First-principles data

Q: What does SCAN give for MoPt₂ [I4/mmm] (fixed TaPt₂ cell)?
A: The ⟨vF⟩ is 2.438 10⁵ m/s.

Task: estimate the HSE06 result for MgCd₂PbSSe₃ [Pm].
Answer: calculated lowest direct bandgap 2.242 eV

Task: estimate the optB88-vdW result for Fe2Co3Ge [P-3m1].
Answer: net magnetization 1.6 μ_B/atom

Task: estimate the PET-OMat-S (machine-learned potential) result for Cu2HgBr2I2 [P1].
Answer: bulk modulus B0 16 GPa

Q: What does PBEsol give for TiGe [P213] (remark: without LO-TO splitting)?
A: The ω_max(Γ) is 300 cm-1.

In experiments on IrGa (Pm-3m), the volume is 13.55 Å³/atom (diffraction).
Task: estimate the PBEsol result for IrGa [Pnma].
Answer: cell volume per atom 15 Å^3/atom

Q: What does r2SCAN+D3(BJ)-ATM give for CsIrS₂ [P3̄m1]?
A: The lowest Γ-point phonon frequency excluding acoustic modes (imaginary reported as negative) is 57.48 cm-1, the ⟨ε∞⟩ is 8.065 and the directionally averaged long-wavelength refractive index is 2.840.

Q: What does HSEsol+SOC give for Nb₂Pd₃ [Immm]?
A: The calculated band-gap energy is 0.0 eV.

Task: estimate the r2SCAN result for MgSnPAs [I2₁2₁2₁] (fixed CdSnPAs cell).
Answer: nearest-neighbor distance averaged over all atoms 2.575 Å and mean distance between the magnesium site and the 4 closest atoms 2.605 Å

Task: estimate the PBEsol result for Ag2ZrP2 [P-3m1].
Answer: electronic DOS in a window of about ±0.2 eV centered on the Fermi energy 0.125 states/eV per atom, Voigt–Reuss–Hill shear modulus 51.94 GPa, modulus of elasticity (Hill average) 136.3 GPa, single-crystal elastic constant C11 196.4 GPa, single-crystal elastic constant C12 91.28 GPa and single-crystal elastic constant C13 89.11 GPa

Q: What does r2SCAN+D3(BJ) give for LaH2Br [R-3m] (at 1.5 GPa)?
A: The cell volume per atom is 18 Å^3/atom.

Task: estimate the AM05 result for PtRhCu₆ [P4/mmm].
Answer: enthalpy of formation 0.0 eV/atom

Task: estimate the r2SCAN result for ordered AlSb₀.₅As₀.₅ [P4̄m2] (superlattice, 1/1 stacking).
Answer: average electron effective mass 0.19 m_e

Q: What does PBEsol give for Au₂CdSiSe₂Te₂ [C2]?
A: The calculated lowest direct bandgap is 0.660 eV.

Q: What does PBEsol give for CuAl₅ [P2/m] (fixed AgAl₅ cell)?
A: The electronic DOS in a window of about ±0.2 eV centered on the Fermi energy is 0.392 states/eV per atom.

Task: estimate the SOGGA result for CsLiNiF6 [P312].
Answer: lowest Γ-point phonon frequency excluding acoustic modes (imaginary reported as negative) 52.82 cm-1

Task: estimate the PBEsol result for BeZn4Se5 [I-4].
Answer: cell volume per atom 21 Å^3/atom

Task: estimate the PBEsol result for La₃Ge [Pm3̄m] (remark: doubtful).
Answer: ⟨vF⟩ 3.487 10⁵ m/s

Task: estimate the MN12-SX result for Mg₂LaNbO₆ [I4/m].
Answer: calculated lowest direct bandgap 3.045 eV

Q: What does PET-OMAD-S (machine-learned potential) give for ordered Ge₀.₁₂₅Si₀.₈₇₅ [Amm2] (remark: without LO-TO splitting)?
A: The ω_max(Γ) is 497 cm-1.

Task: estimate the r2SCAN result for ordered RbCaAs₀.₅Sb₀.₅ [P4mm].
Answer: enthalpy of formation -1.0 eV/atom

Task: estimate the HISS result for Sn₂Bi₂Te₂S₃ [Cm].
Answer: hole effective mass mh* harmonically averaged over directions 0.223 m_e

Q: What does PET-MAD-S 1.6 (machine-learned potential) give for BaAg₂InSn [I4̄m2]?
A: The enthalpy of formation is -0.4 eV/atom.

Q: What does PBEsol give for HfTaCSb [P6̄m2]?
A: The cell volume per atom is 16 Å^3/atom.

Q: What does TM give for ordered Rb₃TeSe₀.₅S₀.₅ [P3]?
A: The calculated lowest direct bandgap is 1.948 eV.

Task: estimate the r2SCAN result for MgZn₅S₂Te₄ [P3m1] (at 6 gigapascals).
Answer: a-axis length 4.048 Å, c-axis length 20.16 Å, density 5.371 g/cm³, nearest-neighbor distance averaged over all atoms 2.443 Å and mean distance between the zinc site and the 4 closest atoms 2.487 Å

Q: What does PET-OMAD-S (machine-learned potential) give for Ba₂AgAs [R3̄m]?
A: The cell volume per atom is 38 Å^3/atom.

Q: What does SevenNet-0 (machine-learned potential) give for ordered Ta₀.₇₅Nb₀.₂₅VAl [Pmm2] (remark: doubtful: it relaxed to a cell whose proportions differ from the given one's by over 8%)?
A: The bulk modulus B0 is 155 GPa.

Task: estimate the r2SCAN result for CaIn₄Bi₂ [C2/m].
Answer: cell volume per atom 29 Å^3/atom

Q: What does HSE06 give for LiCd2InTe4 [I-42m]?
A: The enthalpy of formation is -0.7 eV/atom.

Task: estimate the PBEsol result for Y2Se2Te [P-3m1].
Answer: low-frequency dielectric constant 19

Task: estimate the HSE06 result for AlSiCN [P3m1] (remark: doubtful: it includes the strain energy of another functional's geometry).
Answer: enthalpy of formation -0.9 eV/atom